RuCoSi2 (#4) | PBEsol | magnetic moment: 0.18 μB/atom
PbBi (R-3m) | PBE | formation energy: 0.06 eV/atom
Al2NP (#115), biaxial ε_∥ = +1.6%, (110) plane | PBE | energy relative to the unstrained cell: 4.476 meV/atom | mean in-plane stress, positive in tension: 2.891 GPa
PbAl2TiO6 (#123) | SCAN (remark: doubtful: it includes the strain energy of another functional's geometry) | formation energy: -2.52 eV/atom
Al7P4As2Sb (Cm) | PBEsol | density: 3.116 g/cm³ | mean distance to the nearest neighbour: 2.401 Å | lattice constant a: 13.18 Å | lattice constant b: 3.979 Å | lattice constant c: 11.94 Å | β of the conventional cell: 95.69 °
MgZnO2 (#26), [100] axis strained uniaxially by +3% | r2SCAN | volume: 11.9 Å³/atom
B2 TiFe, biaxial ε_∥ = +2.4%, (001) plane | PBE | volume: 13.4 Å³/atom [measured: unstrained TiFe (Pm-3m): volume 13.18 Å³/atom (diffraction)]
W3ReS8 (P-6m2) | PBE+D3(BJ) | density of states within about 0.4 eV of the Fermi level: 0.243 states/eV per atom | spin polarisation near the Fermi level: 15.32 %
NbOBrI, sheet, +1.5% biaxial strain in its plane | PBE (remark: doubtful) | shortest distance from O to its first shell of neighbours: 1.798 Å | longest distance from O to its first shell of neighbours: 2.194 Å
ScSn2NbO6 (#123) | MACE-MPA-0 (machine-learned potential) | lowest optical phonon at the zone centre (negative if imaginary): -236.7 cm⁻¹
MgZnCl4 (#65) | PBE | hole mass (harmonic mean over directions): 1.596 m_e
diopside (CaMgSi2O6) (#15), biaxial ε_∥ = +2%, (001) plane | MACE-MPA-0+D3(BJ) (machine-learned potential) | volume: 11.5 Å³/atom [measured: unstrained CaMgSi2O6 (C2/c): volume 10.97 Å³/atom (diffraction)]